Within HISS, geikielite (magnesium metatitanate) [R-3, no. 148] (r2SCAN-optimized structure) is found to have a calculated electronic band gap of 6.11 eV. Measurements on it find a band gap of 3.7 eV (geikielite).

Within G0W0@PBE, zinc-blende GaP [F-43m] (on the r2SCAN structure) is found to have a calculated electronic band gap of 2.26 eV. In experiments on it, the band gap is 2.24 eV (300 K).

pyrochlore yttrium dititanate (r2SCAN-optimized structure) was studied in HSE06, where its calculated electronic band gap equals 4.49 eV.

CaSiN2 [Pbca] was studied in B3LYP, where its calculated electronic band gap equals 5.11 eV. In the lab, it shows an optical gap of 4.5 eV (at an unstated temperature, by diffuse reflectance).

LaCOB (Ca4LaO(BO3)3) [Cm, no. 8] was studied in HSE06+D3, where its calculated electronic band gap equals 6.18 eV.

perovskite praseodymium scandium oxide (r2SCAN-optimized structure) was studied in PBE0 (remark: 4f levels left out), where its calculated electronic band gap equals 6.84 eV. When PrScO3 (Pnma) is measured, the band gap is 4.74 eV.

calcium tungsten oxide (CaWO4) [I41/a, no. 88] (r2SCAN-optimized structure) was studied in r2SCAN0, where its calculated electronic band gap equals 6.78 eV.

monoclinic lanthanum orthovanadate (r2SCAN-optimized structure) was studied in DD-r2SCANH with spin-orbit coupling, where its calculated electronic band gap equals 6.10 eV. In experiments on LaVO4 (P21/c), the optical gap is 3.4 eV (roughly, from a Tauc plot that assumes an indirect gap, at room temperature, by diffuse reflectance, on a polycrystal).